First-principles data

We ran DFT (r2SCAN) on Ca<sub>2</sub>TiF<sub>6</sub> [P-3m1] and found that its calculated minimum direct band gap is 1.89 eV.
When Ga<sub>2</sub>RuO<sub>6</sub> [Pbcn] is calculated with hybrid DFT (HSE06), the mean atomic volume is 10.0 Å^3/atom.
We ran DFT (r2SCAN) on K<sub>3</sub>MnO<sub>3</sub> [P2<sub>1</sub>/c] and found that its calculated band gap is 1.69 eV.
We ran DFT (r2SCAN) on In<sub>3</sub>Ti<sub>2</sub>S<sub>8</sub> [Imm2] and found that its bulk modulus B<sub>0</sub> is 56 GPa.
When Bi2O3 [Fd-3m] is calculated with DFT (r2SCAN), the calculated minimum direct band gap is 3.18 eV. Experiment gives Bi2O3 (β, tetragonal, P-421c) a band gap of 2.58 eV.
When CaBiFeO4 [Pca21] is calculated with r²SCAN+U, the maximum on-site magnetic moment is 3.87 μB, the magnetisation μ<sub>0M</sub> is 0.00 T and the energy advantage of parallel spin alignment over the best alternative arrangement is -170 meV per magnetic atom.
When TiFeNiAl [F-43m] is calculated with DFT (r2SCAN), the bulk modulus B<sub>0</sub> is 166 GPa.
When As2Po2Te [R-3m] is calculated with r²SCAN+rVV10, the magnetization M is 0.00 μ_B/atom.
When lithium beryllium silicate [I-4] is calculated with r²SCAN+rVV10, the formation enthalpy is -2.85 eV/atom.
We ran DFT-PBEsol on Mn<sub>2</sub>GeSi [P2<sub>1</sub>] and found that its bulk modulus B<sub>0</sub> is 211 GPa.
When ErMnSi [P4/nmm] is calculated with DFT (r2SCAN), the formation enthalpy is -0.67 eV/atom.
When the (114) surface of Fe13Co2Rh5 [I4/mmm] is calculated with DFT (r2SCAN), the γ<sub>surf</sub> is 2.62 J m-2.
We ran DFT (r2SCAN) on IrBiSb [P2<sub>1</sub>/c] and found that its magnetization M is 0.00 μ_B/atom.
When Be<sub>4</sub>SiN<sub>4</sub> [P2/m] is calculated with hybrid DFT (HSE06), the calculated band gap is 5.16 eV.
We ran DFT (r2SCAN) on Sr4ZnFeN4 [C2/m] and found that its magnetization M is 0.00 μ_B/atom.
When LaCo<sub>2</sub>As<sub>3</sub> [I4/mmm] is calculated with r²SCAN+rVV10, the density is 6.88 g/cm^3, the energy above the convex hull of competing phases is 173 meV per atom, the E<sub>coh</sub> is 4.49 eV/atom and the DOS at E<sub>F</sub> is 0.62 per eV per atom.
When a palladium(II) disulfate(12-31) slab [P6<sub>3</sub>/m] is calculated with r²SCAN+rVV10 (remark: perhaps lowered by a distortion), the γ<sub>surf</sub> is 0.32 J m-2.
When InAl<sub>3</sub>O<sub>6</sub> [Pna2<sub>1</sub>] is calculated with DFT (r2SCAN), the mean atomic volume is 10.1 Å^3/atom.
We ran DFT (r2SCAN) on BaMn2Cu3GeAs2 [P4mm] and found that its formation enthalpy is -0.44 eV/atom.
When AlVO<sub>3</sub> [R3c] is calculated with r²SCAN+U, the density is 4.48 g/cm^3.
We ran r²SCAN+U on triclinic Cs₄Li₂Cu₄CoAlF₂₄ [P1] (remark: the magnetic order is undecided) and found that its maximum on-site magnetic moment is 3.06 μB, its magnetisation μ<sub>0M</sub> is 0.09 T and its energy advantage of parallel spin alignment over the best alternative arrangement is -58.1 meV per magnetic atom.
When YFeScCrN4 [Cmmm] is calculated with DFT (r2SCAN), the mean atomic volume is 10.8 Å^3/atom.
We ran DFT (r2SCAN) on Hf<sub>3</sub>FeCo<sub>2</sub>N [F-43m] and found that its shear elastic modulus is 105 GPa and its Young's modulus of elasticity is 262 GPa.
When Ni<sub>3</sub>Pd<sub>5</sub>Ag [I4mm] is calculated with DFT (r2SCAN), the magnetization M is 0.42 μ_B/atom.
When BaHfAl [Cmcm] is calculated with DFT (r2SCAN), the mean atomic volume is 35.2 Å^3/atom.
When KBa<sub>2</sub>RuNb<sub>2</sub>O<sub>9</sub> [P2/m] (double counting: following, bands: pbesol, kelvin: 600) is calculated with PBEsol+DMFT at 600 K, the magnetic-ion contribution to the states at the poorer edge of the DMFT gap (0 if there is no gap or a wide band sets it) is 0.00 %.
When ytterbium(II) bromide [P-3m1] is calculated with r²SCAN+rVV10, the formation enthalpy is -2.18 eV/atom.
We ran the Hubbard-I limit (on PBEsol, with multiplets scaled to measurement) on Cs2NaEuF6 [Fm-3m] and found that its CT energy (filled bands → 4f) is 4.78 eV and its mean lanthanide oxidation state in the Hubbard-I limit is 3.
When MnRhAuAl<sub>2</sub> [I4mm] is calculated with DFT (r2SCAN), the density is 9.29 g/cm^3, the energy above the convex hull of competing phases is 105 meV per atom, the E<sub>coh</sub> is 4.47 eV/atom and the DOS at E<sub>F</sub> is 0.57 per eV per atom.
When CoBe<sub>2</sub>Si [I-4m2] is calculated with DFT (r2SCAN), the formation enthalpy is -0.24 eV/atom.
When α-Al2O3 [R-3c] is calculated with DFT (r2SCAN), the calculated band gap is 7.13 eV. When it is measured, the band gap is 9.1 eV (corundum, 300 K, normal-incidence specular reflectance).
We ran r²SCAN+U on TiNbO4 [C2/m] and found that its calculated minimum direct band gap is 0.19 eV.